{"compound": "ScHfPd6", "space_group": "P4/mmm", "system": "Cd substituting for Pd (next to 4 Hf and 8 Pd), 1 in 24", "method": "hybrid DFT (HSE06)", "remark": "doubtful", "substitution energy [eV]": 1.0}
{"compound": "CaTiF6", "space_group": "C2/m, #12", "experiment": "CaTiF6 (R-3m): volume 16.99 Å³/atom (diffraction)", "method": "DFT (PBEsol)", "volume [Å³/atom]": 17}
{"compound": "Cs2PdH2", "space_group": "Pnnm, #58", "system": "neutral Pd vacancy, 30-atom cell", "method": "DFT (r2SCAN)", "mean outward shift of the defect site's first shell of neighbours [Å]": 0.244, "largest shift of a host atom [Å]": 0.270}
{"compound": "HfRhGe", "space_group": "P31m, #157", "system": "neutral Ge vacancy (next to 3 Hf and 6 Rh), 27-atom cell, from the pure elements", "method": "DFT (r2SCAN)", "formation energy [eV]": 1.7}